triclinic C2H7N3S2 (space group P-1), under 2 GPa by SOGGA (remark: doubtful) => hole mass (harmonic mean over directions) 3.517 m_e
monoclinic C16H6S6 (space group C2/c), under 1 GPa by r²SCAN+D4 => volume 11.9 Å³/atom; vs observed: C16H6S6 (C2/c) at ambient pressure: volume = 12.73 Å³/atom (160 K, diffraction)
monoclinic indium cadmium sulfide In4CdS3 (space group P2/c) by MGGAC => density of states within about 0.4 eV of the Fermi level 0.264 states/eV per atom
trigonal hafnium zirconium niobium nitride HfZrNbN3 (space group P3m1), with the lattice vectors of HfTiNbN3 by DFT (PBEsol) => density of states within about 0.2 eV of the Fermi level 0.317 states/eV per atom
orthorhombic Fe8Rh3Pt2Ni3 intermetallic (space group Amm2) by DFT (PBEsol) => density 11.26 g/cm³, mean distance to the nearest neighbour 2.533 Å, lattice constant a 2.614 Å, lattice constant b 5.204 Å, lattice constant c 28.66 Å, mean distance from the Rh site to its 12 nearest neighbours 2.591 Å
CsLiZrF6 (space group P312) by hybrid DFT (HSE06) => volume 19.0 Å³/atom
orthorhombic Na4Si3Ge (space group Pmm2) by DFT (r2SCAN) => energy of formation -0.05 eV/atom
monoclinic BiSn2AsSe2S3 (space group Cm) by DFT-LDA (remark: doubtful) => extinction coefficient at 589 nm 3.565
cubic yttrium molybdenum oxide Y2Mo2O7 (space group Fd-3m) by hybrid DFT (HSE06) => net moment 0.36 μB/atom
tetragonal silver aluminum gallium telluride Ag2AlGaTe4 (space group I-4) by DFT (r2SCAN) => volume 30.7 Å³/atom
tetragonal zirconium cobalt nickel silicide Zr4Co3NiSi4 (space group I-42m), +1% (001) biaxial strain by DFT (PBEsol) (remark: doubtful: the smearing may have much effect on the result) => spin polarisation near the Fermi level -15.77 %, largest spin moment on one atom 0.471 μB
cubic MgLuNi4 intermetallic (space group F-43m) by hybrid DFT (HSE06) => density of states within about 0.2 eV of the Fermi level 0.373 states/eV per atom
tetragonal SeO2Br2 (space group P4/mmm) by LAK => density of states within about 0.2 eV of the Fermi level 0.572 states/eV per atom
tetragonal In4MnPd5 intermetallic (space group P4/mmm), with the lattice vectors of Mg4MnPd5 by hybrid DFT (HSE06) (remark: doubtful) => density of states within about 0.2 eV of the Fermi level 0.303 states/eV per atom
orthorhombic germane (space group Cmcm) by DFT (r2SCAN) => density of states within about 0.2 eV of the Fermi level 0.126 states/eV per atom
cubic barium bismuth sulfide BaBiS3 (space group Pm-3m) by MACE-MPA-0 (machine-learned potential) (remark: without LO-TO splitting) => top optical phonon 227 cm-1
orthorhombic SrSO (space group Imm2) by GW (G0W0@r²SCAN) => calculated band gap 3.52 eV
orthorhombic MgGeS3 (space group Pnma) by hybrid DFT (HSE06) => onset of strong absorption (10 per μm) 1.765 eV, reflectance at 589 nm 38.93 %, refractive index at 589 nm 3.917, extinction coefficient at 589 nm 1.215, refractive index at 193 nm 2.550, extinction coefficient at 193 nm 1.993
rhombohedral lithium copper lead chloride LiCuPb2Cl6 (space group R3) by DFT-LDA (remark: doubtful: it relaxed to a cell whose proportions differ from the given one's by over 8%) => volume 22.8 Å³/atom
rhombohedral titanium gallium carbide Ti5Ga2C3 (space group R-3m) by PBEsol+DMFT => largest lasting moment of a d shell in the paramagnet 0.070 μB, largest instantaneous moment of a d shell 1.550 μB, mass enhancement of the quasiparticles 1.092
Cu2HgGeSeTe3 (space group Cm), -2.4% biaxial strain in the (001) plane by CHGNet 0.3.0 (machine-learned potential) => volume 27.8 Å³/atom
tetragonal lanthanum nickel tin oxide La2NiSnO6 (space group P4/mmm), under 1.5 GPa by DFT (PBEsol) => net moment 0.05 μB/atom
gold, under uniaxial strain of -1.2% in the [110] direction by r²SCAN+D3(BJ) => density of states within about 0.2 eV of the Fermi level 0.267 states/eV per atom, mean Fermi velocity 14.32 10⁵ m/s
orthorhombic GaBP2 (space group Aem2) by vdW-DF-cx (remark: doubtful: the gap is so narrow that the bands may be crossed or inverted) => calculated smallest direct gap 0.740 eV